According to r2SCAN+rVV10, LaYZnGaGeAsO2 (space group R3m) has a volume per atom of 18.5 A^3/atom. At the r2SCAN, with a core hole level, CuScO2 (space group Pna21) shows an average O 1s core-electron binding energy (CEBE) in the core-hole approach of 529.96 eV and a largest O 1s core-level shift between any two sites of 0.02 eV. At the DFT-r2SCAN level, the Ni2In-type CoMnSi (10-12) surface (remark: perhaps lowered by a distortion) shows a surface energy per unit area of 1.42 J m⁻². At the DFT-r2SCAN level, the (10-12) surface of Ti2VMoC4 (space group P63/mmc) shows a surface energy per unit area of 2.81 J m⁻². According to DFT-r2SCAN, monoclinic BaTeF₆ (space group Cm, no. 8) has a theoretical Eg of 5.15 eV. According to r2SCAN+rVV10, karrooite (MgTi2O5) (space group Cmcm) has a B0 of 181 GPa. In the lab, it shows a bulk modulus of 165 GPa (karrooite (pseudobrookite type), ordered cations, K' fixed at 4, high-pressure X-ray diffraction). At the DFT-HSE06 level, hexagonal Al₇Ga₅O₁₆ (space group P6₃/mmc, no. 194) shows a theoretical smallest direct band-gap energy Eg,dir of 4.16 eV. At the HSE06, with r2SCAN's spin-orbit correction level, CdZn5Se3S3 (space group Pmm2) (wavelength: 405, thickness: 500, diameter: 20, bias: 1.2, gap: HSE06, bands: semilocal) shows a theoretical energy gap of the photodiode's absorbing layer of 2.10 eV. According to DFT-r2SCAN, orthorhombic SnAg₃Ge₄P₆ (space group Fmm2, no. 42) has an E_f of -0.06 eV per atom. According to Boltzmann equation in r2SCAN+rVV10, NaPbLaTe3 (space group Imm2) (temperature: 300) has a Tr(κL)/3 at 300 K from DFT (r2SCAN) and the Boltzmann transport equation of 1.47 W m-1 K-1, a smallest eigenvalue of the κL tensor at 300 K (r2SCAN-BTE) of 0.88 W m-1 K-1, a κL,max/κL,min at 300 K (r2SCAN, BTE) of 2.65, a ⟨Γ/ω⟩ (phonon BTE, r2SCAN, 300 K) of 4.06 % and a relative coherence contribution to the lattice thermal conductivity at 300 K (BTE, r2SCAN) of 7.96 %. According to DFT-HSE06, trigonal WSeS (tungsten sulfoselenide) (space group P-3m1, no. 164) has a theoretical Eg of 1.17 eV. Experimentally, WSeS (P3m1) has an optical gap of 1.89 eV (film, 1 layer, 4 K, reflectance contrast and photoluminescence). According to r2SCAN+DMFT at 600 K with no U on the anions, HgNiMn2O6 (space group C2/m) has an E(α = 5 μm⁻¹) in DMFT (insulator) of 2.4 eV, a DMFT solar absorptance of a 200 nm film of 29 %, a DMFT-calculated linear absorption coefficient for 633 nm light of 3.0 per μm, a reflectance at a wavelength of 633 nm from dynamical mean-field theory of 19 % and an energy gap of the paramagnetic state in the DFT+DMFT calculation of optical properties of 1.9 eV. According to optB86b-vdW, tetragonal AuTlS₂ (space group I-42d, no. 122) has a ρ_calc of 7.55 g/cm^3, an energy relative to competing phases of 209 meV per atom and a Fermi-level density of states of 0.08 per eV per atom. According to DFT-r2SCAN, tetragonal AlPa₂Ge₅ (space group P4/mmm, no. 123) has a theoretical Eg of 0.00 eV. According to r2SCAN+rVV10, the rhombohedral SnInSiAs (02-21) surface (space group R3m, no. 160) (remark: may be polar) has a surface energy per unit area of 1.01 J m⁻². According to r2SCAN+rVV10, Ag3TaS4 (space group Pmn21) has a net spin moment of 0.00 μ_B/atom. According to DFT-r2SCAN, cubic TlInSe₂ (thallium indium diselenide) (space group Fd-3m, no. 227) has a G of 19 GPa and a Young modulus of 50 GPa. At the r2SCAN+rVV10 level, tetragonal Rh₄ZrSc₃SbTe₃ (space group P-42m, no. 111) shows an E_f of -1.17 eV per atom. At the DFT-r2SCAN level, Rb2Mo2O7 (space group P-3m1) shows a volume per atom of 23.9 A^3/atom. When Rb2Mo2O7 (Ama2) is measured, the volume is 17.76 Å³/atom (293 K, diffraction). According to DFT-r2SCAN, Al3SiCN3 (space group P3m1) has a ρ_calc of 3.25 g/cm^3, an energy relative to competing phases of 24 meV per atom and an atomization energy per atom of 5.95 eV per atom. At the DFT-r2SCAN level, orthorhombic HgNa₂GeS₄ (space group Pmn2₁, no. 31) shows an energy separation to the next conduction band at the CBM of 1.01 eV, a minimum energy spacing between the highest and second-highest valence bands near the band edge of 0.00 eV, a lowest hole effective mass in any crystal direction of 0.74 m₀, a largest principal effective mass of holes of 12.73 m₀, an absolute VBM offset between spin channels of 0.00 eV and a vertical energy spacing from the valence band edge to the next band below of 0.14 eV. At the DFT-HSE06 level, ramsdellite titania (space group Pnma, no. 62) shows a κph at 300 K along the most thermally conductive direction, from the BTE at the HSE06 level of 9.17 W m-1 K-1. At the r2SCAN+D4 level, rhombohedral HfY₄N₃Cl₄ (space group R-3m, no. 166) shows a volume per atom of 18.7 A^3/atom. At the r2SCAN+rVV10 level, monoclinic ZrSe₃ (zirconium triselenide) (space group P2₁/m, no. 11) shows a B0 of 38 GPa. According to r2SCAN+rVV10, orthorhombic silicon diselenide has a B0 of 15 GPa. According to DFT-r2SCAN, hexagonal RhBO₃ (space group P6₃/m, no. 176) has a largest principal value of the r2SCAN BTE lattice thermal conductivity tensor at 300 K of 85.95 W m-1 K-1. At the DFT-r2SCAN level, triclinic V₃Ta₃Ti₂O₁₆ (space group P-1, no. 2) shows an E_f of -3.04 eV per atom. According to DFT-r2SCAN, the rhombohedral Ga₃ZnMo (10-11) surface (space group R-3m, no. 166) has a work function of 4.34 eV. At the r2SCAN+U level, AlCr(BO3)2 (space group R-3) (remark: the magnetic order is undecided) shows a net spin moment of 0.30 μ_B/atom. According to DFT-HSE06, MgIn3SnP5 (space group Cm) has a theoretical smallest direct band-gap energy Eg,dir of 1.24 eV. According to r2SCAN+rVV10, the β-gallium(II) selenide (0001) surface has a surface energy per unit area of 0.13 J m⁻². At the r2SCAN+rVV10 level, rhombohedral Ga₃CoNa₄O₈ (space group R-3m, no. 166) shows a ρ_calc of 5.22 g/cm^3, an energy relative to competing phases of 48 meV per atom and an atomization energy per atom of 4.52 eV per atom.